crystal, space group, functional, ΔEf [eV per atom], experiment
ScTlTe3, Cmc2_1, rev-vdW-DF2, -0.6, -
IrGe, P63mc, GGA-PBEsol, 0.3, IrGe (Pnma): formation enthalpy = -66.2 kJ/mol (by direct synthesis calorimetry)